{"formula": "NbSnPtSe₄S₂", "case": "two-dimensional (2D) nanosheet", "xc": "optB88-vdW", "remark": "doubtful", "N(E) within ~0.4 eV of EF [states/eV per atom]": 0.407}
{"formula": "MoReS₄", "sg": "Cm", "case": "two-dimensional (2D) nanosheet, 3 ML", "xc": "PBE+D3(BJ)", "cleavage energy [J/m²]": 0.59}
{"formula": "Mg₂SnSiO₆", "sg": "R3", "case": "Ga-for-Sn substitution (Ga_{Sn}), 1/4 substitution", "xc": "LAK", "total spin magnetic moment of the cell [μ_B]": 1, "max. atomic spin moment ms [μ_B]": 0.114}
{"formula": "W3S5Se", "sg": "Cm", "case": "sheet, 2 layers", "xc": "r2SCAN+D3(BJ)", "electron effective mass m* [m0]": 0.31}
{"formula": "MnFeNi₂ (110) surface", "sg": "P4/mmm", "case": "3.7 Å thick film", "xc": "GGA-PBEsol", "work function φ [eV]": 4.26}
{"formula": "Na2SiO3", "sg": "Cmc21", "case": "Zn substituting for Na, 12.5% Zn", "xc": "HSEsol", "remark": "doubtful", "total spin magnetic moment of the cell [μ_B]": 0.000, "max. atomic spin moment ms [μ_B]": 0.000}
{"formula": "HfZrH4", "sg": "C2/m", "case": "neutral Zr vacancy, 24-atom cell, from the pure elements", "xc": "GGA-PBE", "defect formation enthalpy ΔHf [eV]": 2.43}
{"formula": "CoNi₂ (0001) surface", "sg": "P3̄m1", "case": "18.0 Å thick film", "xc": "r²SCAN", "N(E) within ~0.2 eV of EF [states/eV per atom]": 0.980, "spin polarization P close to the Fermi level [%]": -71.23, "max. atomic spin moment ms [μ_B]": 1.915}
{"formula": "CuAu-ordered Ga₂PAs", "case": "neutral Ga-on-As antisite defect (Ga_{As}), supercell size: 32 atoms", "xc": "GGA-PBEsol", "average outward displacement of the defect's nearest neighbors [Å]": -0.010, "greatest distance moved by any host atom [Å]": 0.090}
{"formula": "SrZn₂Sb₂", "sg": "P3̄m1", "xc": "GGA-PBEsol", "unit-cell edge length a [Å]": 4.481, "unit cell dimension c [Å]": 7.609, "crystal density [g/cm³]": 5.797, "mean distance to the closest neighbouring atom [Å]": 2.810, "minimum distance between any two atoms [Å]": 2.687, "measured": "a = 4.503, c = 7.721 Å (polycrystal)"}
{"formula": "PbSnO₂", "sg": "Pmma", "case": "two-dimensional (2D) nanosheet, 2 ML", "xc": "revTPSS", "E_vac − E_VBM [eV]": 4.21}
{"formula": "Li2ZnSi3", "sg": "Cm", "case": "neutral Li-on-Si antisite (next to 3 Li and 4 Si), 24-atom cell, from the pure elements", "xc": "PBE+D3", "remark": "doubtful: it includes the strain energy of another functional's geometry", "defect formation enthalpy ΔHf [eV]": 0.24}